uranium antimonide (USb₂) (Pa3̄, no. 205) | GGA-PBEsol | net magnetization: 0.67 Bohr magnetons per atom
zinc tungsten nitride (ZnWN₂) (P6₃/mmc, no. 194) | HSE | formation energy from the elements: -0.31 eV/atom
BrI₂Pt (C2/c, no. 15), (001)-plane biaxial strain: +1% | r²SCAN0 | calculated minimum direct band gap: 1.849 eV
iron silicide (Fe₂Si) (P3̄m1, no. 164), -0.8% [0001] uniaxial strain | DFT-LDA | net magnetization: 0.64 Bohr magnetons per atom
intermetallic Hf₃FeIr₂ (P4/mmm, no. 123), (001)-plane biaxial strain: -1.2% | r²SCAN | calculated bandgap energy: 0.00 eV
intermetallic La₂Pt₄InSn₃ (P4̄m2, no. 115) | GGA-PBEsol | formation energy from the elements: -0.88 eV/atom
ordered Mg₀.₅Zn₀.₅Ge₀.₅Si₀.₅As₂ (I4̄, no. 82), -1.2% [110] uniaxial strain | DFT-LDA | calculated minimum direct band gap: 0.804 eV
strontium titanium oxide (SrTi₃O₇) (P2₁/m, no. 11), +1% [100] uniaxial strain | GGA-PBEsol | electron effective mass: 1.55 m₀
ordered In₀.₅Sc₀.₅N (P3̄m1, no. 164) | GGA-PBEsol | D_calc: 5.597 g/cm^3 | average nearest-neighbour interatomic distance: 2.151 Å | lattice constant a: 3.725 Å | c-axis length: 9.272 Å | mean distance between the scandium site and the 5 closest atoms: 2.189 Å
strontium palladium bromide (SrPdBr₆) (R3̄, no. 148) | GGA-PBEsol | bulk modulus K: 27 GPa
NiPtCu6 (P4/nmm) | SG4 | volume: 11.7 Å³ per atom
Sc6TeS4 (C2/m) | HSE | formation energy from the elements: -1.69 eV/atom
ruthenium iron zinc carbide (RuFe₂ZnC) (P4/mmm, no. 123), pressurized to 10 GPa | r²SCAN | volume: 11.2 Å³ per atom
molybdenum chromium aluminum carbide (Mo₃CrAl₂C₂) (P3m1, no. 156) | r²SCAN | D_calc: 6.841 g/cm^3 | average nearest-neighbour interatomic distance: 2.231 Å | lattice constant a: 2.969 Å | c-axis length: 13.28 Å | mean distance between the molybdenum site and the 3 closest atoms: 2.112 Å
Ca2VO4 (Pbam), spins ferromagnetic | HSE | net magnetization: 0.14 Bohr magnetons per atom
intermetallic Pd₆NiBi (P4/mmm, no. 123), uniaxial ε_[001] = +2%, ε⊥ = 0 | GGA-PBEsol (remark: doubtful) | MCA energy (positive for easy-axis anisotropy): -0.056 meV atom⁻¹
3R-CaGe2 (R-3m) | GGA-PBEsol | volume: 23.4 Å³ per atom
ordered AlZrTe₀.₅Se₀.₅ (P4mm, no. 99), (110)-plane biaxial strain: +1% | r²SCAN | electronic density of states near the Fermi level (within about 0.2 eV): 0.625 states/eV per atom | E_strain: 1.366 meV atom⁻¹ | direction-averaged in-plane stress σip (positive for tension): 0.842 GPa
Y2CoIr2Ni (C2/m) | r²SCAN | volume: 16.3 Å³ per atom
intermetallic IrCo₂Cu₂Al (Imm2, no. 44) | r²SCAN | near-EF spin polarization: -53.23 % | maximum spin magnetic moment on a single atom: 1.928 μ_B
Al₂MgO₄ spinel (Fd3̄m, no. 227), +1.5% [111] uniaxial strain | MACE-MPA-0 (machine-learned potential) | volume: 9.8 Å³ per atom; vs measured: unstrained Al2MgO4 (Fd-3m): volume 9.87 Å³/atom (diffraction)
cadmium scandium tin oxide (CdSc₂SnO₆) (R3, no. 146) | GW (G0W0 from r²SCAN) | calculated bandgap energy: 4.41 eV
intermetallic Co₂Ag₃Al₃ (P4/mmm, no. 123), pressurized to 5 GPa | vdW-DF-cx | electronic density of states near the Fermi level (within about 0.2 eV): 0.500 states/eV per atom | near-EF spin polarization: 7.18 % | maximum spin magnetic moment on a single atom: 0.322 μ_B
Se₂Sn₃Te (P3̄m1, no. 164), P3m1 starting geometry | HSE | calculated bandgap energy: 0.00 eV
Pb5SSe4 (C2/m), -1% biaxial strain in the (001) plane | HSE | calculated bandgap energy: 0.63 eV
intermetallic Ta₃Fe (Pm3̄n, no. 223) | LDA (VWN) | calculated bandgap energy: 0.00 eV
intermetallic Hf₄Fe₃Ir (P4/mmm, no. 123) | TASK | net magnetization: 0.38 Bohr magnetons per atom
strontium nickel antimonide (Sr₄Ni₃Sb) (Pmm2, no. 25) | MACE-MPA-0 (machine-learned potential) (remark: without LO-TO splitting) | highest phonon wavenumber at q = 0 (without LO–TO splitting): 186 cm⁻¹
CaLaYCu6 (P6/mmm) | r²SCAN | formation energy from the elements: -0.16 eV/atom
intermetallic LiZrRhPb (F4̄3m, no. 216) | revTPSS (remark: doubtful) | harmonic mean of the directional hole effective masses: 0.906 m₀
rhombohedral perovskite CrLaO₃, (101̄0)-plane biaxial strain: -1.5% | mBJ (remark: doubtful) | electron effective mass: 1.52 m₀
La3TiSb5 (P63/mcm) | HSE (remark: doubtful) | electronic density of states near the Fermi level (within about 0.4 eV): 0.258 states/eV per atom